* Ca2Hf2TiSn3O14 [Cc]: HSE06 hybrid DFT calculated energy gap 4.69 eV
* Tl4Si2Te5Se [P-1, #2]: HSE06 hybrid DFT calculated energy gap 1.04 eV
* sulvanite-type Cu3VTe4: HSE06 with spin-orbit coupling calculated energy gap 1.05 eV
* Tl2Si2O7 [C2/m, #12]: HSE06 hybrid DFT calculated energy gap 2.60 eV
* Bi2Sn2Te2S3 [P-3m1, #164]: HSE06+D3 calculated energy gap 0.16 eV
* BaGeSi [P21/m, #11]: DD-RSH-CAM with spin-orbit coupling calculated energy gap 1.12 eV
* LiVO3 [P21]: DD-RSH-CAM calculated energy gap 5.61 eV; vs experiment: LiVO3 (C2/c): band gap = 3.1 eV (powder, 295 K, diffuse reflectance)
* CsGa6Sb7 [P21, #4]: r2SCAN+rVV10 calculated energy gap 0.69 eV